rhombohedral ordered Hf0.75Ti0.25S2 (R-3m) by LDA (remark: doubtful: it includes the strain energy of another functional's geometry) -> E_f -1.6 eV/atom
Ti3Se4 (C2/m), +1.2% shear strain between [010] and [001] by r²SCAN-L (remark: doubtful) -> maximum spin magnetic moment on a single atom 0.551 μB
monoclinic CoNi4Cu3 intermetallic (P2/m) by r²SCAN -> density of states N(E) averaged over approximately EF ± 0.2 eV 0.846 states/eV per atom, spin polarization near the Fermi level -60.46 %, maximum spin magnetic moment on a single atom 1.997 μB
rhombohedral lead tin zinc selenide (Pb5SnZnSe7) (R3m), uniaxially strained by +1% along [0001] by GFN1-xTB (tight binding) -> volume per atom 25 Å³/atom
IrAgCoCu (P3m1), on the lattice of IrRhCoCu by r²SCAN -> average nearest-neighbour interatomic distance 2.567 Å, mean distance d_avg of the 12 nearest atoms from the Ag site 2.664 Å
WC-type CV by HLE17 -> density of states N(E) averaged over approximately EF ± 0.2 eV 0.309 states/eV per atom, average Fermi velocity 3.784 10⁵ m/s, spin polarization near the Fermi level 39.49 %, maximum spin magnetic moment on a single atom 1.127 μB
monoclinic C2I4O2Pt2 (C2/c) by rVV10 (remark: doubtful) -> electron effective mass m* 1.97 mₑ
HfRuGe (Pnma), -1% biaxial strain in the (100) plane by r²SCAN -> density of states N(E) averaged over approximately EF ± 0.4 eV 0.366 states/eV per atom, elastic strain energy 4.245 meV per atom, mean biaxial stress (tension positive) -4.055 GPa
tetragonal LaYLiAl intermetallic (P4mm) by PET-OMat-S (machine-learned potential) -> B0 38 GPa
B19 AuTi by LDA -> magnetic moment per atom 0.2 Bohr magnetons per atom
orthorhombic BiPSr2Zn (Cmc2_1) by PET-MAD-S 1.6+D3(BJ) (machine-learned potential) -> volume per atom 28 Å³/atom
monoclinic Cu2GeSe3 (Cm) by PBEsol -> E_f -0.2 eV/atom [experimental value: Cu2GeSe3 (Cc): formation enthalpy -170 kJ/mol (at 298 K, by electromotive force measurements)]
tetragonal Lu2IrCo intermetallic (P4/mmm) by CHGNet 0.3.0 (machine-learned potential) -> volume per atom 18 Å³/atom
Sc5Co4Sb (P4/mmm), spins ferromagnetic by MS-PBEl (remark: doubtful: it includes the strain energy of another functional's geometry) -> E_f -0.4 eV/atom
Ga4PAsSb2 (Amm2), at 1 GPa by r²SCAN -> calculated lowest direct bandgap 0.388 eV
cubic lead selenide (PbSe) (Pm-3m), pressure: 4 GPa by GFN1-xTB (tight binding) -> volume per atom 22 Å³/atom [experimental value: PbSe (Fm-3m) at ambient pressure: volume 28.71 Å³/atom (diffraction)]
monoclinic ordered In0.5Al0.5As0.5Sb0.5 (P2_1/m) by PBEsol -> volume per atom 23 Å³/atom
tetragonal rubidium lithium gold hydride (Rb2LiAuH6) (I4/mmm) by HSE06 -> calculated band gap 3.6 eV
trigonal PdNi2 intermetallic (P-3m1) by LDA (VWN) -> density of states N(E) averaged over approximately EF ± 0.2 eV 1.731 states/eV per atom, average Fermi velocity 2.509 10⁵ m/s, spin polarization near the Fermi level -75.99 %, maximum spin magnetic moment on a single atom 0.725 μB
Ca2Pt2GaSn3 (Cm) by HSE06 -> E_f -0.8 eV/atom
orthorhombic aluminum indium arsenide (Al2InAs3) (Cmc2_1) by HSE06 -> a 12.31 Å, b-axis length 7.108 Å, unit cell dimension c 6.741 Å, mass per unit volume 4.433 g/cm^3, average nearest-neighbour interatomic distance 2.486 Å, shortest bond length from In to its first coordination sphere 2.638 Å
orthorhombic C4H6N2S2Sn (Pmmn) by HSE06+D3 -> calculated band gap 5.1 eV
delafossite AgInO2 (R-3m) by ωB97X -> volume per atom 15 Å³/atom [experimental value: volume 14.63 Å³/atom (diffraction)]
Ba2Y2O5 (C2/m), on the lattice of Ba2Sc2O5 by PBEsol -> strong optical absorption onset E_onset at 10 μm⁻¹ 4.450 eV, reflectivity at 589 nm 13.91 %, refractive index at a wavelength of 589 nm 2.190, k (589 nm) 0.000, refractive index at a wavelength of 193 nm 2.616, k (193 nm) 0.978
RuSi2 (P4/mmm) by HSE06 (remark: doubtful: it includes the strain energy of another functional's geometry) -> E_f -0.5 eV/atom [experimental value: RuSi2 (phase not stated): formation enthalpy -16 kcal/mol (298 K)]
trigonal RuCoAg2Al6 intermetallic (P3m1), -3.6% biaxial strain parallel to (10-10), zero out-of-plane strain by r²SCAN+rVV10+SOC -> density of states N(E) averaged over approximately EF ± 0.2 eV 0.321 states/eV per atom, elastic strain energy 44.32 meV per atom, mean biaxial stress (tension positive) -13.62 GPa
trigonal Ga4In2PSb5 (P3m1) by PBEsol -> volume per atom 29 Å³/atom
monoclinic Lu3ZrRu4 intermetallic (C2/m) by HSE06 -> calculated band gap 0.0 eV
tetragonal CoMn intermetallic (P4/mmm) by rMS-RPBEl -> volume per atom 11 Å³/atom
Cd5MgSSe5 (P3m1) by r²SCAN -> mass per unit volume 5.033 g/cm^3, average nearest-neighbour interatomic distance 2.613 Å, a 4.287 Å, unit cell dimension c 21.00 Å, mean distance d_avg of the 4 nearest atoms from the Mg site 2.555 Å
MnIr2Zn (Fm-3m) by PBEsol (remark: not the ground state) -> density of states N(E) averaged over approximately EF ± 0.2 eV 0.672 states/eV per atom, average Fermi velocity 2.780 10⁵ m/s, spin polarization near the Fermi level 88.76 %, G_VRH 89.01 GPa, Young's modulus E in the Hill approximation 239.8 GPa, elastic stiffness coefficient c11 304.6 GPa
Ga2AlB2As5 (R3m) by PET-MAD-S 1.6 (machine-learned potential) -> E_f -0.2 eV/atom